DFT results

When Li4GeS4 (Pnma) is measured, the band gap is 4.13 eV (orthorhombic). PBE0 gives thio-LISICON Li$_4$GeS$_4$ a computed smallest direct gap of 4.45 eV. r2SCAN+D4 gives α-B$_6$O a C$_{33}$ of 488 GPa, a C$_{44}$ of 189 GPa and a C$_{66}$ of 246 GPa. Experimentally, Hg3Se2Br2 (C2/m) has a band gap of 2.22 eV (direct). r2SCANh predicts that Hg$_3$Se$_2$Br$_2$ (No. 12) has a computed band gap of 2.43 eV. In experiments on BiOI (P4/nmm), a = 3.99, c = 9.21 Å (powder, 295 K, X-ray diffraction). BLYP predicts that tetragonal BiOI (remark: it relaxed far from the starting structure) has a lattice parameter a of 4.101 Å and a unit-cell edge length c of 15.252 Å. When Na2IrO3 (C2/m) is measured, a = 5.427, b = 9.395, c = 5.614 Å (monoclinic honeycomb, single crystal, x-ray diffraction, on the paper's own axes). DFT (PBE) gives Na2IrO3 (C2/m) a lattice parameter a of 5.533 Å, a lattice parameter b of 9.564 Å, a unit-cell edge length c of 5.641 Å and a unit cell parameter beta of 109.55 deg. HSE06+D3 gives Heusler alloy Ru$_2$TiGe a computed smallest direct gap of 0.97 eV. As measured, Tl (P63/mmc) has a volume of 28.57 Å³/atom (297 K, diffraction). vdW-DF-cx predicts that hcp Tl has a cell volume per atom of 28.8 Å^3/atom. Experiment gives LiYF4 (I41/a) a band gap of 10.0 eV (scheelite). hybrid DFT (HSE06) predicts that LiYF$_4$ (No. 88) (structure relaxed at the r²SCAN level) has a computed band gap of 10.32 eV. Experimentally, Fe2P (P-62m) has a bulk modulus of 165 GPa (powder). r2SCAN+D3 predicts that barringerite (Fe$_2$P) has a bulk modulus of 237 GPa. In experiments on Mg2Ge (Fm-3m), the bulk modulus is 54.6 GPa (Voigt average from measured stiffnesses). BLYP gives antifluorite Mg2Ge (Fm-3m) a bulk modulus of 46 GPa. As measured, GdFe2 (Fd-3m) has a saturation moment per atom of 1.12 μB (C15). vdW-DF2 predicts that C15 GdFe2 (Fd-3m) has a magnetic moment of 1.17 Bohr magnetons per atom. In the lab, CuSe (P63/mmc) shows a volume of 19.31 Å³/atom (diffraction). PET-OMat (a learned potential that was trained on PBE), at its own relaxed structure and not DFT's predicts that klockmannite CuSe has a cell volume per atom of 20.4 Å^3/atom. As measured, MnGeO3 (Pbca) has a = 5.437, b = 19.245, c = 9.228 Å (diffraction, on the paper's own axes). revPBE+D3 predicts that orthopyroxene MnGeO$_3$ (remark: D3 may have made this false) has a lattice parameter a of 5.481 Å, a lattice parameter b of 19.412 Å and a unit-cell edge length c of 9.242 Å. Experiment gives Ti2AlN (P63/mmc) a shear modulus of 120 GPa (211 MAX phase), a Young's modulus of 285 GPa (polycrystal, resonant ultrasound spectroscopy) and a Poisson's ratio of 0.18 (MAX phase, hexagonal). MS2 predicts that MAX-phase Ti$_2$AlN has a G$_{iso}$ of 130 GPa, an isotropic Young's modulus of 310 GPa, an orientation-averaged Poisson's ratio of 0.191, a C$_{11}$ of 338 GPa, a C$_{12}$ of 71.3 GPa and a C$_{13}$ of 95.1 GPa. r2SCAN+D4 gives NaCl-type LaS (remark: without LO-TO splitting) a top zone-centre optical mode of 262 cm⁻¹. Measurements on BaCuB2O5 (C2) find a = 6.485, b = 9.165, c = 3.971 Å (on the paper's own axes). hybrid DFT (HSE06) gives BaCuB$_2$O$_5$ (No. 5) a lattice parameter a of 6.462 Å, a lattice parameter b of 9.180 Å, a unit-cell edge length c of 4.066 Å and a unit cell parameter beta of 96.28 deg.